Simulation summary

Within r2SCAN, SnCd3Zn4O8 (Cm, #8) is found to have a computed band gap of 0.91 eV.
Mn6SSe4Te (P3m1, #156) was studied in PBEsol, where its volume equals 24.7 Å³/atom.
Within PET-OMAD-S (machine-learned potential), Mg2PI (P3m1, #156) is found to have a volume of 29.5 Å³/atom.
Within PBEsol, CdMn2Te3 (P3m1, #156) (+1% uniaxial strain along [0001]) is found to have a density of states within about 0.4 eV of the Fermi level of 0.304 states/eV per atom and a largest spin moment on one atom of 4.168 μB.
Within PBEsol, Fe3CoNi8 (Pmmm) is found to have a longest distance from Fe to its first shell of neighbours of 2.480 Å.
Within revPBE, MgGeO2 (Cmc21) is found to have a computed band gap of 1.88 eV.
Cs2Sr2Cl3Br3 (P-4m2, #115) was studied in MACE-MPA-0 (machine-learned potential), where its lowest optical phonon at the zone centre (negative if imaginary) equals 18.40 cm⁻¹.
GaInO3 (Cm) was studied in PBEsol, where its volume equals 12.0 Å³/atom. In the lab, GaInO3 (P63/mmc) shows a volume of 11.42 Å³/atom (diffraction).